{"compound": "Hf2Sn2SeS7", "space_group": "P1", "system": "+1.5% biaxial strain in the (001) plane", "method": "PBEsol", "V/N [A^3/atom]": 21}
{"compound": "La2BiAlO6", "space_group": "P4/mmm", "method": "r²SCAN", "V/N [A^3/atom]": 14}
{"compound": "stishovite (SiO2)", "space_group": "P42/mnm", "method": "revPBE", "V/N [A^3/atom]": 8, "experimental value": "volume 7.75 Å³/atom (diffraction)"}
{"compound": "A15 V3Si", "space_group": "Pm-3n", "method": "PBE", "V/N [A^3/atom]": 13, "experimental value": "volume 13.30 Å³/atom (diffraction)"}